Crystal  Symmetry  System  Functional  Remark  Result  lab value
Sc2RhGa  P4/mmm  (001) surface  r²SCAN+rVV10  -  surface energy 1.74 J/m^2  -
ordered Hf₀.₅Zr₀.₅N  R3̄m  -  DFT-r2SCAN  with spin-orbit coupling  E_hull (compound itself excluded from the hull) 51 meV per atom  -
Li₁₅Pb₄  I4̄3d  -  DFT-r2SCAN  -  mean atomic volume 19.4 Å3/atom  -
Ba₂RuO₃  Immm  -  r²SCAN+rVV10  -  magnetic moment per atom 0.00 μB/atom  -
Zr₄CoCu₃  P4/mmm  -  DFT-r2SCAN  -  theoretical band gap Eg 0.00 eV  -
YZrGa  I4/mmm  -  DFT-r2SCAN  -  crystal elongation from the Wulff construction 1; flatness of the Wulff polyhedron 1.47; Wulff area fraction of the main facet family 35 %; mean surface energy of the equilibrium morphology 1.22 J/m^2; E_form (5 nm NP) -0.281 eV atom⁻¹; particle sphericity from the Wulff construction 0.90  -
LiTiCoSi  F4̄3m  -  r²SCAN+rVV10  -  magnetic moment per atom 0.00 μB/atom  -
Zr₆Sb₂N  C2/m  -  DFT-r2SCAN  -  mass density 7.29 g/cm^3; E_hull (compound itself excluded from the hull) 43 meV per atom; E_coh per atom 5.80 eV atom⁻¹; electronic DOS g(EF) 0.53 per eV per atom  -
HfZr2O  C2/c  (001) surface  DFT-r2SCAN  -  electron work function 4.15 eV  -
Ga₂Al₄O₉  C2/m  -  DFT-HSE06  -  theoretical minimum direct band gap 5.63 eV  -
MgNi2O4  I41/amd  -  r²SCAN+U  -  theoretical band gap Eg 0.24 eV  -
columbite-type ZnV₂O₆  -  -  DFT-r2SCAN  -  magnetic moment per atom 0.00 μB/atom  -
GdNiGa₂(131) slab  Cmmm  -  DFT-r2SCAN  -  surface energy 1.31 J/m^2  -
CaAg10Al2  Fmmm  -  DFT-r2SCAN  -  mean atomic volume 18.4 Å3/atom  -
Ba8Zr7WO24  Pm-3m  -  r²SCAN0  -  mass density 6.61 g/cm^3; E_hull (compound itself excluded from the hull) 21 meV per atom  -
Bi₈ReAs₇S₂₄  P1  -  r²SCAN+rVV10  -  bulk modulus B0 27 GPa  -
B2 IrAl  Pm3̄m  -  r²SCAN+rVV10  -  mass density 13.67 g/cm^3; E_hull (compound itself excluded from the hull) -138 meV per atom; E_coh per atom 6.69 eV atom⁻¹; electronic DOS g(EF) 0.18 per eV per atom  density = 13.709 g/cm³ (X-ray)
Sb8Se9S3  P-1  Cr on Sb's site  r²SCAN+rVV10, against HSE06's band edges  -  acceptor level above the VBM 1.17 eV; depth of the deepest CTL from the closest band edge 0.32 eV  -
Ge₂Cl₃F  P1̄  -  r²SCAN+rVV10  -  mass density 2.94 g/cm^3; E_hull (compound itself excluded from the hull) 51 meV per atom; E_coh per atom 3.36 eV atom⁻¹  -
RbCu₄Se₃  P4/mmm  -  r²SCAN+rVV10  -  mass density 6.09 g/cm^3; E_hull (compound itself excluded from the hull) 13 meV per atom; E_coh per atom 3.63 eV atom⁻¹; electronic DOS g(EF) 0.37 per eV per atom  -
MgSnO3  R3c  -  r²SCAN+rVV10  -  vertical energy gap from the conduction band edge to the next band up 3.91 eV; closest approach in energy of the top valence band to the next lower band around the VBM 0.00 eV; lowest hole effective mass in any crystal direction 2.84 m₀; hole effective mass in the heaviest direction 3.03 m₀; depth of the highest opposite-spin valence state below the valence band maximum 0.00 eV; separation ΔE between the top valence band and the next lower band at the hole band edge 0.20 eV  -
CrSI  Pmmn  -  r²SCAN+rVV10  -  E_form -0.86 eV atom⁻¹  -
HfZr3O  R-3  (11-26) surface  DFT-r2SCAN  -  surface energy 1.94 J/m^2  -
Si₆₄O  R3̄m  no spin  DFT-r2SCAN  -  mean atomic volume 20.1 Å3/atom  -
AgPTe(010) slab  Pnma  -  DFT-r2SCAN  perhaps lowered by a distortion  surface energy 0.15 J/m^2  -
TlBrF  P4/mbm  -  HSE06+D3  -  theoretical band gap Eg 2.52 eV  -
M-type LuTaO₄  -  -  DFT-HSE06  -  mean atomic volume 11.9 Å3/atom  LuTaO4 (P2/c): volume = 11.92 Å³/atom (diffraction)
Tl  P63/mmc  (11-21) surface  r²SCAN+rVV10  -  surface energy 0.55 J/m^2  Tl (phase not stated): mean surface energy = 0.56 J/m² (553 K)
La3Pt4Zn7  Immm  -  DFT-r2SCAN  -  E_form -0.73 eV atom⁻¹  -
ordered ZnTe₀.₇₅S₀.₂₅  Pmm2  -  DFT-HSE06  -  valence-band Nv*K* at the HSE06 level 1.3; HSE06 hole effective mass along the lightest direction 0.17 m₀; HSE06 hole effective mass along the heaviest direction 1.67 m₀; HSE06 minimum direct VB1–VB2 splitting near the VBM 0.18 eV; assured hole Fermi surface complexity factor (HSE06) 1.3; assured hole density-of-states effective mass (HSE06) 0.45 m₀  -
BaNb₂O₄  Pbcm  -  DFT-HSE06  -  theoretical band gap Eg 1.44 eV  -
Fe2P-type Pd₂Ge  -  silicon interstitial defect  DFT-r2SCAN  with one Ge atom pushed out of its site  effective volume of one added silicon atom 17.7 Å3  -